First-principles data

Calculations on K2AlInTe4 in I-42m with DFT-PBEsol yield a CBM effective mass of 0.31 m_e.
Calculations on the zinc-blende CuCl(110) surface in F-43m (thickness t = 5.6 Å) with DFT-PBE yield an electron affinity χ of 3.8 eV.
Calculations on Bi3Pt2Sb in R-3 with DFT-PBEsol yield an average volume per atom of 25 Å³ per atom.
With SevenNet-0 (machine-learned potential), we obtain for an isolated sheet of alpha-GeSe in Pnma (1L) (remark: doubtful: it includes the strain energy of another functional's geometry) a ΔH_f of -0.2 eV atom⁻¹.
Calculations on Bi substituting for Si (site 2 of 2) in GeSi3O8 in P2/m (1 in 12) with DFT-r2SCAN yield a net spin magnetization integrated over the cell of 1 μB and a highest spin magnetic moment among all atomic sites of 0.153 μB.
With HSE06@PBE, we obtain for B2NP in R3m a computed band gap of 1.0 eV.
Calculations on LaOI in P4/nmm with PBE+D3(BJ) yield an average volume per atom of 26 Å³ per atom. As measured, it has a volume of 26.12 Å³/atom (diffraction).
Calculations on neutral Cu in an interstitial position in rutile-type CaBr2 (supercell size: 24 atoms) with DFT-r2SCAN yield a largest atomic shift in the host crystal of 0.263 Å.
Calculations on the Laves phase Cu3Mg2Si(10-10) surface (thickness t = 8.6 Å) with AM05 yield a density of states within about 0.2 eV of the Fermi energy of 0.311 states/eV per atom.
With rVV10, we obtain for the InAlN2(11-20) surface in R-3m (thickness t = 9.2 Å) an electron affinity χ of 4.6 eV.
With DFT-PBE, we obtain for the Nb2TaN3(10-10) surface in R32 (thickness t = 5.9 Å) a nearest-neighbor distance averaged over all atoms of 2.118 Å, a distance between the top and bottom atomic planes of the slab of 4.253 Å and a shortest interatomic distance d_min of 2.046 Å.
Calculations on the baddeleyite-type TaNO(010) surface (thickness t = 7.6 Å) with DFT-PBE yield an electron affinity χ of 2.6 eV.
Calculations on the tetragonal WSi2(001) surface in I4/mmm (thickness t = 11.7 Å) with DFT-PBEsol yield a density of states within about 0.2 eV of the Fermi energy of 0.520 states/eV per atom.
Calculations on the PbBa(010) surface in Cmcm (thickness t = 19.4 Å) with PW91 yield a vacuum work function of 2.1 eV.
With DFT-PBEsol, we obtain for the (10-10) surface of wurtzite AlP in P63mc (6.7 Å film) an electron affinity χ of 4.1 eV.
With DFT (LDA), we obtain for the Pd2SrAs2(100) surface in I4/mmm (thickness t = 8.7 Å) a vacuum work function of 4.2 eV.
Calculations on HfZrGeSiO8 in Pmmm with DFT-r2SCAN yield an average volume per atom of 11 Å³ per atom.
Calculations on N substituting for O (next to 3 Mg and 2 Zn) in ZnMgO2 in P-6m2 (x_N = 12.5%) with DFT-r2SCAN yield a cell parameter a of 3.498 Å, a lattice constant c of 4.234 Å, an average nearest-neighbor distance at the 5-coordinate dopant site of 2.060 Å and a ΔV/V (per-atom volumes) of 0.522 %.
With DFT-r2SCAN, we obtain for ScAlN2 in P4/mmm a computed band gap of 1.1 eV.
Calculations on Ti substituting for Nb in rhombohedral NbKO3 (substitution level 1/7) with DFT-PBE yield a net spin magnetization integrated over the cell of 0.996 μB and a highest spin magnetic moment among all atomic sites of 0.078 μB.
With DFT-PBE, we obtain for the TiZr2HfN2(010) surface in Amm2 (thickness t = 7.7 Å) a nearest-neighbor distance averaged over all atoms of 2.168 Å, a distance between the top and bottom atomic planes of the slab of 6.625 Å and a shortest interatomic distance d_min of 2.118 Å.
With DFT-PBE, we obtain for the Au3Pd(100) surface in C2/m (thickness t = 9.4 Å) a density of states within about 0.2 eV of the Fermi energy of 0.400 states/eV per atom.
Calculations on NiPtSi2 in Pmn21 with DFT-PBEsol yield a density of states within about 0.2 eV of the Fermi energy of 0.289 states/eV per atom.
With DFT-PBE, we obtain for the RhRu3(001) surface in Cmcm (thickness t = 4.3 Å) a nearest-neighbor distance averaged over all atoms of 2.532 Å, a distance between the top and bottom atomic planes of the slab of 2.110 Å and a shortest interatomic distance d_min of 2.504 Å.
Calculations on Hg3Sr2Ba in P-3m1 with SevenNet-l3i5 (machine-learned potential) yield a bulk modulus B_0 of 25 GPa.
Calculations on a neutral Zr vacancy (site 3 of 4) in HfZr4C2N3 in Cm (30-atom cell, from the pure elements) with PET-OMat-S (machine-learned potential) yield a ΔE_f of 4.4 eV.
With SevenNet-l3i5 (machine-learned potential), we obtain for BiGaZnNi in P3m1 a ΔH_f of -0.1 eV atom⁻¹.
With LAK, we obtain for the (11-20) surface of GaAlP2 in P3m1 (9.7 Å film) (remark: doubtful: it includes the strain energy of another functional's geometry) a surface energy γ of 0.9 J m⁻².
Calculations on NiCo4Rh2 in Imm2 with DFT-PBE yield a ΔH_f of 0.1 eV atom⁻¹.
Calculations on the chalcopyrite SnMgAs2(110) surface in I-42d (thickness t = 8.7 Å) with DFT (LDA) yield an electron affinity χ of 4.5 eV.
With DFT-r2SCAN, we obtain for N substituting for O (site 3 of 5) in NbVO5 in Cc (10% N) a net spin magnetization integrated over the cell of 1 μB and a highest spin magnetic moment among all atomic sites of 0.580 μB.
With PET-MAD-S 1.6 (machine-learned potential), we obtain for the MoWGeSi3(010) surface in Amm2 (thickness t = 4.6 Å) a surface energy γ of 2.1 J m⁻².